Q: What does WC give for Al6CuRu2 in C2/m?
A: The density of states N(E) averaged over approximately E_F ± 0.2 eV is 0.210 states/eV per atom.

Measurements on HfC (Fm-3m) find a work function of 4.63 eV.
Task: estimate the PBE+SOC result for a rock-salt HfC(001) slab (slab thickness = 18.6 Å).
Answer: work function φ 4.03 eV

Task: estimate the PBE result for Si substituting for Sb in In3AsSb2 in Cm (under +2.25% of biaxial strain in the (001) plane, 1 in 10) (remark: doubtful: it includes the strain energy of another functional's geometry).
Answer: substitution energy 1.10 eV

Q: What does PBEsol give for W2MoGeSi5 in Cm?
A: The ρ_calc is 9.161 g cm⁻³, the average nearest-neighbor distance ⟨d_NN⟩ is 2.600 Å, the lattice parameter a is 8.520 Å, the unit-cell parameter b is 3.219 Å, the c is 9.664 Å and the lattice angle β of the conventional cell is 112.2 deg.